PBEsol run on CuIrMo₂ (No. 25) finished: length of lattice vector a = 2.705 Å, lattice parameter b = 4.359 Å, c-axis length = 4.758 Å, density = 13.25 g/cm^3, mean nearest-neighbour distance = 2.679 Å, min. Ir–1NN distance = 2.668 Å
PBEsol run on NbW2Mo (Cmm2), -3% biaxial strain in the (010) plane finished: length of lattice vector a = 3.076 Å, lattice parameter b = 4.618 Å, c-axis length = 8.710 Å, density = 14.94 g/cm^3, mean nearest-neighbour distance = 2.646 Å, min. W–1NN distance = 2.629 Å
PBEsol run on rhombohedral NbNaO₃ (No. 161), (0001) in-plane biaxial strain of +1.6% finished: length of lattice vector a = 5.571 Å, c-axis length = 13.56 Å, density = 4.479 g/cm^3, mean nearest-neighbour distance = 2.012 Å, min. Na–1NN distance = 2.482 Å, d_max from Na to its first coordination shell = 2.560 Å; vs expt.: unstrained NbNaO3 (R3c): a = 5.486, c = 13.73 Å (84 K, diffraction); unstrained NbNaO3 (natroniobite): density 4.4 g/cm³ (natural mineral)
LDA run on BiSb (R3m) finished: length of lattice vector a = 4.395 Å, c-axis length = 11.23 Å, density = 8.766 g/cm^3, mean nearest-neighbour distance = 2.977 Å, min. Bi–1NN distance = 2.977 Å, d_max from Bi to its first coordination shell = 3.351 Å; vs expt.: BiSb (R-3m): density 8.392 g/cm³ (284.15 K, specific gravity of Bi-Sb alloy)
PBE run on VO (No. 166) finished: length of lattice vector a = 3.194 Å, c-axis length = 6.555 Å, density = 5.759 g/cm^3, mean nearest-neighbour distance = 2.143 Å; vs expt.: VO (Fm-3m): density 5.76 g/cm³ (288 to 298 K)
PBEsol run on Pt2Ni2SiGe3 (Pm), +1% uniaxial strain along [001] finished: length of lattice vector a = 5.370 Å, lattice parameter b = 3.549 Å, c-axis length = 6.044 Å, density = 10.86 g/cm^3, mean nearest-neighbour distance = 2.375 Å, min. Pt–1NN distance = 2.410 Å
PBE run on tetragonal HfO₂, (001) in-plane biaxial strain of -3% finished: length of lattice vector a = 3.481 Å, c-axis length = 5.309 Å, density = 10.87 g/cm^3, mean nearest-neighbour distance = 2.033 Å, min. Hf–1NN distance = 2.033 Å, d_max from Hf to its first coordination shell = 2.033 Å; vs expt.: unstrained HfO2 (phase not stated): density 10.01 g/cm³
rev-vdW-DF2 run on HfSnS3Se (P3m1) finished: length of lattice vector a = 3.684 Å, c-axis length = 11.91 Å, density = 5.603 g/cm^3, mean nearest-neighbour distance = 2.591 Å, min. S–1NN distance = 2.547 Å, d_max from S to its first coordination shell = 2.593 Å